Computed values

| formula | space group | case | functional | result | experimental value |
|---|---|---|---|---|---|
| TiTa2C3 | P-3m1, no. 164 | - | GGA-PBE | unit cell dimension a 3.139 angstrom; unit cell dimension c 7.668 angstrom | - |
| Sn2BiNaO6 | R3, no. 146 | Sb_Sn defect (site 2 of 2), substitution level 1/6 | GGA-PBEsol | unit cell dimension a 5.687 angstrom; unit cell dimension c 14.16 angstrom; avg. dopant–NN distance (6 neighbors) 2.072 angstrom; relative change in mean atomic volume 1.602 % | - |
| Pt4Ir | I4/m, no. 87 | Ga_Pt defect, 25% Ga doping | GGA-PBE | unit cell dimension a 6.155 angstrom; unit cell dimension c 4.028 angstrom; avg. dopant–NN distance (12 neighbors) 2.784 angstrom; relative change in mean atomic volume -0.774 % | - |
| CuAgS | Cmcm, no. 63 | - | GGA-PBEsol | unit cell dimension a 3.906 angstrom; b lattice parameter 6.725 angstrom; unit cell dimension c 8.046 angstrom; ρ 6.394 g/cm3; average nearest-neighbor distance 2.297 angstrom; shortest interatomic distance 2.241 angstrom | a = 4.06, b = 6.66, c = 7.99 Å (diffraction, on the paper's own axes), density 6.26 g/cm³ (stromeyerite, calculated from X-ray cell) |
| zinc-blende AlP | F-43m | Si substituting for Al, 1 in 16 | GGA-PBEsol | unit cell dimension a 5.451 angstrom; avg. dopant–NN distance (4 neighbors) 2.280 angstrom; relative change in mean atomic volume -1.111 % | - |
| In6P5Sb | P1, no. 1 | - | GGA-PBEsol | unit cell dimension a 4.222 angstrom; b lattice parameter 8.471 angstrom; unit cell dimension c 9.472 angstrom | - |
| SnGeO4 | - | (010) film, ~7 Å thick, indexed on the ordered crystal's axes | GGA-PBEsol | unit cell dimension a 4.911 angstrom; b lattice parameter 4.927 angstrom; average nearest-neighbor distance 1.883 angstrom; distance between the outermost atomic planes 6.630 angstrom | - |
| Hf4C3N | Pm-3m, no. 221 | Y_Hf defect (next to 4 C and 2 N), 25% Y doping | r²SCAN | unit cell dimension a 4.696 angstrom; avg. dopant–NN distance (6 neighbors) 2.348 angstrom; relative change in mean atomic volume 6.177 % | - |
| cubic GaN | - | - | GGA-PBEsol | unit cell dimension a 4.498 angstrom; ρ 6.111 g/cm3; average nearest-neighbor distance 1.948 angstrom; average nearest-neighbor distance around Ga (CN = 4) 1.948 angstrom | a = 4.5 Å (zincblende, 298 K), density 6.095 g/cm³ (zincblende) |
| AlGa2Li2Ge | P1, no. 1 | Pb_Ga defect (site 3 of 4), substitution level 1/8 | GGA-PBEsol | unit cell dimension a 4.258 angstrom; b lattice parameter 7.457 angstrom; unit cell dimension c 8.067 angstrom; avg. dopant–NN distance (7 neighbors) 2.862 angstrom; relative change in mean atomic volume 3.619 % | - |
| 1T-HfS2 | P-3m1 | N substituting for S, under +3% of biaxial strain in the (0001) plane, 8.33% N | PBE+D3(BJ) | unit cell dimension a 3.706 angstrom; unit cell dimension c 5.529 angstrom; avg. dopant–NN distance (3 neighbors) 2.059 angstrom; relative change in mean atomic volume -2.762 % | - |
| PdPt3Si4 | Pm, no. 6 | As_Si defect (site 1 of 4), 12.5% As doping | GGA-PBE | unit cell dimension a 5.686 angstrom; b lattice parameter 3.630 angstrom; unit cell dimension c 6.058 angstrom; avg. dopant–NN distance (8 neighbors) 2.710 angstrom; relative change in mean atomic volume 2.180 % | - |
| skutterudite FeSb3 | - | Ni_Fe defect, substitution level 1/8 | GGA-PBEsol | unit cell dimension a 9.038 angstrom; avg. dopant–NN distance (6 neighbors) 2.544 angstrom; relative change in mean atomic volume -0.147 % | - |
| TiSnS3Se | P3m1 | Te substituting for Se, 1 in 4 | PBE+D3(BJ) | unit cell dimension a 3.567 angstrom; unit cell dimension c 11.86 angstrom; avg. dopant–NN distance (3 neighbors) 2.801 angstrom; relative change in mean atomic volume 1.895 % | - |
| AlInSb2 | Pmm2, no. 25 | Hf_In defect, substitution level 1/8 | GGA-PBE | unit cell dimension a 5.646 angstrom; b lattice parameter 5.680 angstrom; unit cell dimension c 3.252 angstrom; avg. dopant–NN distance (8 neighbors) 3.122 angstrom; relative change in mean atomic volume 0.211 % | - |
| ZrCl4 | P2/c, no. 13 | - | PBE+D3(BJ) | unit cell dimension a 6.300 angstrom; b lattice parameter 7.372 angstrom; unit cell dimension c 6.195 angstrom; ρ 2.841 g/cm3; average nearest-neighbor distance 2.392 angstrom; cell angle beta (conventional cell) 108.8 ° | a = 6.361, b = 7.407, c = 6.256 Å (X-ray diffraction, on the paper's own axes), density 2.8 g/cm³ (monoclinic) |